Calculated properties

[PET-OMAD-S (machine-learned potential)] InGaAlP3 (P3m1): bulk modulus = 74 GPa
[revPBE] Al1 Nb1 O4 (P-4m2): computed band gap = 2.03 eV
[SevenNet-0 (machine-learned potential)] Cu1 Mn1 O2 (P-1), uniaxially strained by -1.5% along [001]: volume = 12.1 Å³/atom; vs experiment: unstrained Cu1 Mn1 O2 (C2/m): volume = 11.38 Å³/atom (diffraction)
[vdW-DF-cx] MgHgS2 (R3m), +3% biaxial strain in the (0001) plane (remark: without LO-TO splitting): highest zone-center phonon frequency = 320 cm-1
[PET-OMat-S (machine-learned potential)] ordered Mg0.25Cd0.5Zn0.25Te (Cm): lowest optical phonon at the zone centre (negative if imaginary) = 31.41 cm⁻¹
[DFT-PBEsol] Mo2 N3 W1 (P-3m1), (0001) biaxial strain, ε = +2%: computed band gap = 0.00 eV
[DFT-PBE] Ni1 O3 Zn2 (P-3m1): bulk modulus = 173 GPa
[DFT-r2SCAN] beta-quartz SiO2, +2% biaxial strain parallel to (10-10), zero out-of-plane strain: mean electron effective mass = 0.52 m_e; vs experiment: SiO2 (amorphous): electron mass = 0.5 m_e (film, tunnelling effective mass, thermally grown thin oxide, Fowler-Nordheim tunnelling)